Calculated properties

When WCa3O6 (space group No. 146) is calculated with r²SCAN, the formation energy per atom is -3.04 eV/atom. Experimentally, WCa3O6 (P21/c) has a formation enthalpy of -2930 kJ/mol (298 K, thermochemical tables).
When GaKGe4Se10 (space group No. 82) is calculated with r2SCAN+rVV10, the volume per atom is 35.0 A^3/atom.
When La2PbS4 (space group No. 122) is calculated with HSE, the calculated bandgap energy is 2.79 eV.
When NiTeO3 (space group No. 182) is calculated with r2SCAN+U, the largest local moment is 1.70 μ_B, the μ_0M_s is 0.00 T and the ferromagnetic stabilization energy relative to the lowest competing magnetic order is -9 meV per magnetic atom. As measured, NiTeO3 (Pnma) has an ordered moment of 1.88 μB (for Ni, along b, 2.5 K, neutron powder diffraction).
When Sn4Ru3Sb3 (space group No. 229) is calculated with r²SCAN, the shear modulus is 85 GPa and the Young's modulus is 208 GPa.
We ran r²SCAN on Sr23O26 (space group No. 123) and found that its shear modulus is 48 GPa and its Young's modulus is 120 GPa.
We ran r2SCAN+U+rVV10 on TcNiSbO7 (space group No. 147) and found that its net magnetization is 0.00 μ_B/atom.
We ran r²SCAN on GaPtMg2 (space group No. 194) and found that its formation energy per atom is -0.71 eV/atom.
When Na7Ba4CaMg4SiO32P7 (space group No. 1) is calculated with r²SCAN, the ρ is 3.91 g/cm³, the energy above the convex hull of competing phases is 6 meV atom⁻¹ and the crystal binding energy relative to isolated atoms is 5.43 eV/atom.
We ran r²SCAN on AuCu3-type In3Sc (space group No. 221) and found that its ρ is 7.14 g/cm³, its energy above the convex hull of competing phases is -18 meV atom⁻¹, its crystal binding energy relative to isolated atoms is 3.20 eV/atom and its Fermi-level density of states is 0.52 per eV per atom.
We ran r2SCAN+rVV10 on Cs2GaAlTe4 (space group C2/c) and found that its B0 is 21 GPa.
We ran r²SCAN on AlAgLiBS4 (space group No. 82) and found that its formation energy per atom is -0.88 eV/atom.